{"compound": "KSeS7", "space_group": "Cm", "method": "vdW-DF3-opt2", "DOS near E_F (about ±0.2 eV) [states/eV per atom]": 0.309}
{"compound": "BaCaZn", "space_group": "I4mm", "method": "PET-OMAD-S (machine-learned potential)", "ΔE_f [eV per atom]": -0.10}
{"compound": "Ta3InC", "space_group": "Cmcm", "method": "PBEsol", "DOS near E_F (about ±0.2 eV) [states/eV per atom]": 0.464}
{"compound": "CsAuZnSe2", "space_group": "Cmme", "system": "+3.38% shear deformation between [001] and [100]", "method": "PBEsol", "strain energy [meV per atom]": 1.307, "τ_shear [GPa]": 0.443}
{"compound": "B4PAsSb2", "space_group": "Pmm2", "method": "HISS", "calculated direct gap E_g,dir [eV]": 1.195}
{"compound": "SrH2", "space_group": "Fm-3m", "method": "PET-OMAD-S (machine-learned potential)", "V/N [Å³/atom]": 16.1, "measured": "SrH2 (Pnma): volume = 14.93 Å³/atom (293 K, diffraction)"}
{"compound": "FrRb2TaO4", "space_group": "I-42m", "system": "(001) plane strained biaxially by +1%", "method": "PBEsol", "remark": "without LO-TO splitting", "highest optical phonon frequency at Γ [cm⁻¹]": 816}
{"compound": "ordered In0.625Ga0.375Sb", "space_group": "R3m", "method": "PBEsol", "elastic stiffness constant C44 [GPa]": 20.50, "isotropic Poisson ratio (VRH)": 0.286, "H_V (empirical estimate) [GPa]": 3.388, "polycrystalline longitudinal elastic wave velocity v_l [km/s]": 3.647, "transverse elastic wave velocity in the polycrystal [km/s]": 1.995, "Debye temperature from elastic wave velocities [K]": 207.9}